Simulation summary

We ran PET-OMat-S (machine-learned potential) on Fe7Re6 [R-3m] and found that its softest optical mode frequency at q = 0 (negative if unstable) is 91.72 cm-1.
We ran rev-vdW-DF2 on ordered Ga0.875Al0.125Te0.125Se0.875 [P3m1] (uniaxial [1-100] strain of +1%) and found that its atomic volume is 25.9 Å³ per atom.
We ran MACE-MPA-0 (machine-learned potential) on AgCo7Ta4 [R-3m] (uniaxial [1-100] strain of -3%) and found that its atomic volume is 13.2 Å³ per atom.
When ordered MgGe0.5Si0.5N2 [I-42m] is calculated with LDA (remark: doubtful: it includes the strain energy of another functional's geometry), the formation energy is -1.22 eV/atom.
We ran PBEsol on MnCu2SiS3Se [Cm] and found that its harmonic average of the effective mass of holes over crystal directions is 0.442 m_e, its G_VRH is 26.88 GPa, its isotropic Young's modulus in the Voigt–Reuss–Hill (VRH) scheme is 72.81 GPa, its highest spin magnetic moment among all atomic sites is 4.017 μ_B, its Hill-averaged Poisson ratio is 0.354 and its speed of sound (longitudinal, polycrystalline) is 5.273 km/s.
When Al5Ag3 [Cm] ((001)-plane biaxial strain: -1%) is calculated with r2SCAN, the maximum distance from Ag to its first-shell neighbors is 2.943 Å and the strain perpendicular to the (001) plane is 1.001 %.
When TiMo2S8 [P-3m1] (at 2 GPa) is calculated with HSE06+D3(BJ), the atomic volume is 20.7 Å³ per atom.
When Rb2Sn2AsBi [P3m1] is calculated with r2SCAN, the atomic volume is 37.5 Å³ per atom.
We ran PET-OMat-S (machine-learned potential) on YRu2P2 [P4/nmm] and found that its G_VRH is 38.42 GPa, its isotropic Young's modulus in the Voigt–Reuss–Hill (VRH) scheme is 107.1 GPa, its stiffness matrix element C11 is 213.7 GPa, its stiffness matrix element C12 is 165.6 GPa, its stiffness matrix element C13 is 124.3 GPa and its stiffness matrix element C33 is 261.6 GPa.
We ran LDA on MgZnSe2 [P-6m2] and found that its atomic volume is 22.3 Å³ per atom.
We ran PBEsol on ordered MgPbSTe0.5Se0.5 [Pm] and found that its 50th-percentile optical transition energy is 3.912 eV.
When infinite-layer NiLaO2 (under an applied pressure of 10 GPa) is calculated with r2SCAN, the total magnetic moment per atom is 0.23 μ_B/atom.
In experiments on C9H5N (P-1), the volume is 11.57 Å³/atom (173 K, diffraction). When C9H5N [P-1] is calculated with r2SCAN+D3(BJ), the atomic volume is 10.8 Å³ per atom.
We ran r2SCAN+D3(BJ) on C2N4O4Te3 [C2/c] and found that its atomic volume is 17.6 Å³ per atom.
When Sn4PdNiFe2Ta4 [I-4] is calculated with HSEsol, the calculated E_gap is 0.81 eV.
We ran r2SCAN on Co6PdNi [Pmm2] and found that its atomic volume is 11.3 Å³ per atom.
We ran GW (G₀W₀@r2SCAN) on TiCu2SrS4 [I222] (under an applied pressure of 3 GPa) (remark: doubtful) and found that its calculated smallest direct gap is 0.910 eV.
When AuCr2Se4 [Fd-3m] is calculated with PBEsol, the formation energy is -0.36 eV/atom.
When AuIn3O6 [P-1] (under an applied pressure of 2 GPa) is calculated with r2SCAN, the electron effective mass m* is 0.24 m_e.
We ran r2SCAN on Cu6Co3TiZr2 [Cmmm] and found that its formation energy is -0.09 eV/atom.
When SnW4V4 [Imm2] (under an applied pressure of 4 GPa) is calculated with r2SCAN, the density of states within about 0.2 eV of the Fermi energy is 0.918 states/eV per atom.
When BiPd9Fe2 [I4/mmm] (under an applied pressure of 10 GPa) is calculated with r2SCAN (remark: not the ground state), the total magnetic moment per atom is 0.76 μ_B/atom.
We ran MS-PBEl on Cu4YCa [F-43m] and found that its atomic volume is 17.1 Å³ per atom.
We ran DD-PBE0 on KTlO [C2/m] (-3.6% uniaxial strain along [010]) and found that its calculated E_gap is 2.11 eV.
We ran PBEsol on NiGe4 [P3_121] (+2% biaxial (0001) strain at constant perpendicular cell length) and found that its density of states within about 0.4 eV of the Fermi energy is 0.387 states/eV per atom, its strain energy is 8.284 meV atom⁻¹ and its avg. in-plane stress (+ = tension) is 4.113 GPa.
We ran PET-OMat-S (machine-learned potential) on TaLuSe4 [P2/c] (+3.6% shear, axes [001] and [010]) and found that its strain energy is 2.001 meV atom⁻¹ and its shear stress τ is 0.733 GPa.
We ran PET-OMAD-S (machine-learned potential) on ordered Sc0.2Al0.8N [Imm2] and found that its softest optical mode frequency at q = 0 (negative if unstable) is 152.8 cm-1.
We ran rev-vdW-DF2 on NbSeBr2 [C2] (remark: doubtful) and found that its electron effective mass m* is 1.15 m_e.
We ran TPSSh on C6H7FO3 [P1] and found that its calculated smallest direct gap is 6.448 eV.
We ran PET-MAD-S 1.6 (machine-learned potential) on Ga6AsSb5 [C222] and found that its bulk modulus K is 51 GPa.
Measurements on Ti3O (P-31c) find a volume of 13.72 Å³/atom (diffraction). We ran SevenNet-l3i5 (machine-learned potential) on Ti3O [P-31c] and found that its atomic volume is 13.7 Å³ per atom.
We ran r2SCAN+rVV10 on MnFe2PdCo2 [P4mm] (remark: doubtful: it relaxed to a cell whose proportions differ from the given one's by over 8%) and found that its atomic volume is 12.4 Å³ per atom.